Formula; Space group; Case; Theory; Remark; Result; experiment
Zr3Co8Au; P3m1, no. 156; -; r²SCAN; -; "ρλ figure of merit along the worst transport axis 17.5 ×10⁻¹⁶ Ω m²; degree of spin polarization of the current 31 %"; -
Cu5Te6; C2/m, no. 12; -; r²SCAN; -; "λ at the reflectance dip 430 nm; reflectance at the dip minimum 24 %"; -
Nb(AsF6)F4; P-1, no. 2; -; r2SCAN+rVV10 shifted to the HSE06 gap; -; "absorption threshold for vertical transitions at α = 1 μm⁻¹ 7.15 eV; calculated excess of the optical onset over the energy gap 0.13 eV; absorption threshold for vertical transitions at α = 10 μm⁻¹ 7.89 eV; α at 589 nm (direct transitions only) 0.00 per μm; ideal solar cell efficiency η (thickness L = 0.5 μm, direct absorption) 0.0 %"; -
Sr2Al7Si; P-4m2, no. 115; -; r²SCAN; -; enthalpy of formation -0.2 eV per atom; -
Sc5MnCo6; Immm, no. 71; -; r²SCAN; -; "EFG Vzz (Mn) -0.45 ×10²¹ V/m²; electric field gradient asymmetry η at the manganese nucleus 0.82; size of the Mn NMR quadrupolar coupling CQ 3.63 MHz; maximum manganese nuclear quadrupole resonance (NQR) frequency 0.988 MHz"; -
barium tellurite (BaTeO3); P2_1/m, no. 11; -; GW (G0W0 from r2SCAN); -; "calculated smallest direct gap 4.91 eV; QP weight at the VBM 0.78; Z_CBM 0.81; calculated energy gap including spin-orbit interaction 4.87 eV; calculated minimum direct band gap with spin-orbit coupling 4.90 eV"; smallest direct gap 3.8 eV (powder, diffuse reflectance), optical gap 3.8 eV (from a Tauc plot for direct transitions, at an unstated temperature, by diffuse reflectance, on a powder)
K4Y3ThS8; R-3m; -; r2SCAN+rVV10; -; "3p-projected electron count per S site in the occupied bands 4.9; DOS-weighted average of E − EF over occupied S 3p states -4.40 eV"; -
Rb2NaI3; Immm, no. 71; -; r2SCAN+rVV10; -; "hole effective mass along the a axis 1.2 m_0; hole effective mass along the b axis 3.7 m_0; m*h,∥c 4.5 m_0"; -
V3MoS6; P6_322, no. 182; -; r²SCAN; -; "d ln μ/d ln V of the magnetic moment μ 9.03; modulus of hydrostatic compression 91.3 GPa"; -
MgHf5; P-62m, no. 189; -; r²SCAN; -; density of electronic states at εF 0.66 per eV per atom; -
La4SbAsTe2; P2/m, no. 10; 121Sb Mössbauer spectrum; r2SCAN+rVV10; -; "Sb isomer shift relative to InSb 1.19 mm/s; Sb Mössbauer quadrupole coupling constant e²qQ -0.67 mm/s; EFG Vzz (Sb) 1.52 ×10²¹ V/m²; electric field gradient asymmetry η at the antimony nucleus 0.01"; -
C14H13N2O6V; P-1, no. 2; -; r2SCAN+rVV10; -; E(VB) − E(VB−1) 0.03 eV; -
Cu2AsS4; I-42m, no. 121; -; r²SCAN; -; "plasma frequency ωp 2.36 eV; RMS Fermi velocity 2.31 ×10⁵ m/s; interconnect figure of merit ρλ 22.2 ×10⁻¹⁶ Ω m²; minimum plasma energy ħω_p 2.25 eV; largest principal value of ωp 2.42 eV; resistivity scaling figure of merit ρλ for the best axis 20.9 ×10⁻¹⁶ Ω m²"; -
Y2ScIn9; P4/mmm, no. 123; -; r²SCAN; -; "CIE L* 88; a* value 0.00; CIELAB b* 4; CIE 1976 a,b chroma 4"; -
Sc3Ag2Zn4; C2/m; -; r²SCAN; -; "mean net atomic charge of Sc from Bader analysis 1.54 e; mean net atomic charge of Ag from Bader analysis -1.13 e; mean net atomic charge of Zn from Bader analysis -0.59 e"; -
LiYAc2S5; Cmc2_1, no. 36; -; r²SCAN; -; enthalpy of formation -2.3 eV per atom; -
La2AgGa3; P3m1, no. 156; -; r²SCAN; -; calculated bandgap energy 0.0 eV; -
Fr5AuO2Te; P4/mmm, no. 123; -; r2SCAN+rVV10; -; "shortest Au–O distance 2.00 Å; shortest Fr–O distance 2.92 Å; shortest Fr–Te distance 4.04 Å"; -
Ti2PdSn; I4/mmm, no. 139; -; r²SCAN; -; "3d-projected electron count per Ti site in the occupied bands 2.9; DOS-weighted average of E − EF over occupied Ti 3d states -1.59 eV; 4d-projected electron count per Pd site in the occupied bands 9.2; DOS-weighted average of E − EF over occupied Pd 4d states -3.48 eV; 5s-projected electron count per Sn site in the occupied bands 1.4; DOS-weighted average of E − EF over occupied Sn 5s states -8.17 eV"; -
CaYPtZn; Amm2, no. 38; -; r²SCAN; metallic, and in good metals electrons carry most of the heat; "ratio of bulk modulus to shear modulus 2.76; longitudinal sound velocity 3.75 km s⁻¹; shear sound velocity 1.85 km s⁻¹; average sound velocity 2.08 km s⁻¹; Debye temperature 217 K; minimum lattice thermal conductivity 0.51 W m⁻¹ K⁻¹"; -
AgNi4Se8; F-43m, no. 216; -; r²SCAN; -; density of electronic states at εF 0.55 per eV per atom; -
Li3Al2VO6; C2/m; -; r2SCAN+U; -; net magnetic moment μ 0.0 μB per atom; -
rutile iron(II) fluoride; -; -; r2SCAN+U; -; net magnetic moment μ 0.0 μB per atom; "FeF2 (amorphous): saturation moment per atom 1.3 μB (film, approximate; saturated at high field, below 21 K, magnetization)"
MgIr6Si4; P-6m2, no. 187; -; r²SCAN; -; B0 255 GPa; -
Rb2Al2As2O7; P-3m1; -; r2SCAN shifted to the HSE06 gap; -; "ordinary index no at 589 nm (E ⊥ c) 1.71; refractive index for 589 nm light polarised parallel to the c-axis 1.65"; -
CrRu2Zn2; I4/mmm; -; r²SCAN; -; "G 71.3 GPa; E-modulus 187 GPa; negative ratio of transverse to axial strain 0.31; crystal density 9.63 g/cm³; modulus of hydrostatic compression 164 GPa; universal anisotropy index A^U 2.4"; -
ordered Cs0.5K0.5C2N3; C2/c, no. 15; -; r²SCAN; -; effective mass of holes at 2° to the c-axis 36 m_0; -
La2CuAgSi2; P-6m2, no. 187; -; r²SCAN; -; atomic volume 23 Å³/atom; -
Mn2Se3; R-3m; -; r2SCAN+rVV10; -; enthalpy of formation -0.8 eV per atom; -
Pd12InBi3; P4/mmm, no. 123; -; r²SCAN; -; "mean Pd Bader volume 16.6 Å^3; mean In Bader volume 14.9 Å^3; mean Bi Bader volume 18.7 Å^3"; -
BaCa2WN4; Pmn2_1, no. 31; -; r²SCAN; -; calculated bandgap energy 3.0 eV; -
BaIrZn3; P4/nmm, no. 129; -; r²SCAN; -; "plasma frequency ωp 4.42 eV; RMS Fermi velocity 5.81 ×10⁵ m/s; interconnect figure of merit ρλ 16.9 ×10⁻¹⁶ Ω m²; minimum plasma energy ħω_p 4.22 eV; largest principal value of ωp 4.52 eV; resistivity scaling figure of merit ρλ for the best axis 16.7 ×10⁻¹⁶ Ω m²"; -